hexagonal close-packed aluminum(10-10) surface, 9.8 Å film by PBEsol => E_vac − E_F 4.17 eV [experiment: Al (phase not stated): work function = 4.3 eV (typical, very clean surface)]
CoFe intermetallic (P-6m2, #187), (11-20) surface plane, 8.7 Å film by r²SCAN => DOS within ~0.2 eV of E_F 0.534 states/eV per atom, largest atomic spin magnetic moment 3.147 μB
beta-silicon nitride by LDA => calculated minimum direct band gap 4.223 eV [experiment: Si3N4 (γ, spinel, Fd-3m): band gap = 5.05 eV (direct)]
Al2PAs (P3m1), (11-20) surface, 6.0 Å film by r²SCAN => calculated minimum direct band gap 1.689 eV
Pd2Ni3 intermetallic, (100) film, about 7 Å thick ({211} on the underlying cubic axes), with In for the outermost Pd by PBE => E_vac − E_F 4.21 eV
TiSn3S4Te4 (R3m, #160) by LDA => volume 26.6 A^3/atom
NaBiS2 (Fdd2), (010) surface, 8.8 Å film by HSE06@PBE => calculated minimum direct band gap 1.715 eV [experiment: NaBiS2 (alloy, Fm-3m): band gap = 1.4 eV (nanostructure, optical absorption)]
L10 NiCu(101) surface, 8.0 Å film by LDA (remark: doubtful) => DOS within ~0.2 eV of E_F 1.216 states/eV per atom
cobalt nickel boride (CoNiB2) (Pmn21, #31), (100) surface plane, 8.9 Å film by RPBE => E_vac − E_F 5.13 eV
Fe3Co2 (Fmmm), (010) surface, 5.9 Å film by PBEsol => average distance from each atom to its closest neighbor 2.384 angstrom, film thickness measured between the outermost atomic centers 4.001 angstrom, minimum distance between any two atoms 2.354 angstrom
HfSn2S5Se (Cm, #8), sheet, 2 layers by r²SCAN+D3(BJ) => electron band mass 1.05 mₑ
CsRbSnF6 (P3m1) by PBE => calculated band gap 5.62 eV